With HSE06 with spin-orbit coupling, we obtain for NbAcBa$_{2}$O$_{6}$ [No. 14] a HSE06+SOC band gap of 4.52 eV, a valence-band-edge spin splitting calculated with HSE06 of 0.000 meV, a Rashba parameter at the valence band maximum (HSE06) of 0.00 eV Å, a HSE06 spin-splitting energy ΔE at the CBM of 0.000 meV, a Rashba parameter at the conduction band minimum (HSE06) of 0.00 eV Å and a valley splitting Δ$_{v}$ of the valence band edge at the HSE06 level of 0.000 meV.

Calculations on Pb$_{2}$Cs$_{3}$F$_{9}$ [No. 160] with G0W0 from HSE06 yield a smallest direct quasiparticle gap from G0W0 on top of HSE06 of 4.95 eV and a smallest vertical gap relative to the band gap E$_{g}$, both from HSE06-based G₀W₀ of 0.03 eV.

With HSE06, we obtain for PtTl$_{2}$I$_{5}$ [No. 10] a calculated electronic band gap of 1.34 eV.

With r2SCAN, we obtain for Ga$_{3}$P$_{4}$H$_{3}$ [No. 8] a D$_{calc}$ of 3.28 g cm⁻³ and an atomization energy per atom of 3.17 eV atom⁻¹.

Calculations on Lu3BiO6 [R-3] with r2SCAN yield a formation enthalpy of -3.11 eV atom⁻¹.

Calculations on IrRhY [No. 74] with r2SCAN yield a D$_{calc}$ of 12.01 g cm⁻³, an energy relative to competing phases of -7 meV/atom, an atomization energy per atom of 6.39 eV atom⁻¹ and an electronic DOS g(E$_{F}$) of 0.49 per eV per atom.

With PBE, we obtain for Zn$_{2}$PtMn [No. 225] a maximum local magnetic moment of 3.58 Bohr magnetons, a spontaneous magnetization of 0.74 T, a magnitude of the spin polarisation P at the Fermi energy of 10 % and an energy of the lowest non-ferromagnetic order relative to the ferromagnetic state of 110 meV per magnetic atom.

Calculations on Co$_{2}$Li$_{3}$H$_{9}$ [No. 164] with r2SCAN yield a calculated electronic band gap of 1.51 eV.

With r²SCAN+U, we obtain for IrInFeO$_{6}$ [No. 143] a D$_{calc}$ of 7.48 g cm⁻³ and an energy relative to competing phases of 97 meV/atom.

With r2SCAN, we obtain for Ir$_{6}$Zr$_{2}$B [No. 225] a formation enthalpy of -0.89 eV atom⁻¹.

Calculations on GaIrRuGe$_{2}$ [No. 116] with r2SCAN yield a calculated electronic band gap of 0.06 eV.

Calculations on Bi$_{3}$Lu$_{2}$La [No. 193] with r2SCAN yield a D$_{calc}$ of 9.37 g cm⁻³, an energy relative to competing phases of 88 meV/atom, an atomization energy per atom of 4.20 eV atom⁻¹ and an electronic DOS g(E$_{F}$) of 0.13 per eV per atom.

Calculations on TiO2 [I4/mmm] with HSE06 yield a net magnetization of 0.00 μ_B/atom.

With a test of r²SCAN+U's magnetic order (no splitting calculated), we obtain for CrYTeO$_{6}$ [No. 163] an average altermagnetic spin splitting (HSE06) of 0.000 eV.

With PBE, we obtain for Co$_{4}$Ni$_{5}$S$_{8}$ [No. 216] a formation enthalpy of -0.41 eV atom⁻¹.

With HSE06, we obtain for β-LiAsSe$_{2}$ a calculated electronic band gap of 0.90 eV. When LiAsSe2 (Cc) is measured, the band gap is 1.11 eV (powder).

With r²SCAN+U+rVV10, we obtain for CoCu$_{2}$Br$_{4}$ [No. 121] a D$_{calc}$ of 4.92 g cm⁻³ and an energy relative to competing phases of 34 meV/atom.

With a fit to the RPA's screening (on r²SCAN's bands), we obtain for BaBiF6 [R-3] an inverse screening radius of 1.34 Å⁻¹.

Calculations on SnZnLa [No. 186] with r2SCAN yield an average volume per atom of 26.4 Å3/atom.

With r²SCAN+rVV10, we obtain for Ta$_{4}$C$_{3}$Sb$_{2}$ [No. 164] a calculated electronic band gap of 0.00 eV.

Calculations on Ir$_{7}$Gd$_{2}$ [No. 166] with r2SCAN yield an average volume per atom of 17.6 Å3/atom.

With r²SCAN+rVV10, we obtain for PaScF$_{8}$ [No. 89] a net magnetization of 0.00 μ_B/atom.

With r²SCANh, we obtain for CuAgTl$_{2}$F$_{6}$ [No. 225] an average volume per atom of 15.3 Å3/atom.

Calculations on Hg$_{3}$AsO$_{4}$Br [No. 198] with r2SCAN yield a net magnetization of 0.00 μ_B/atom.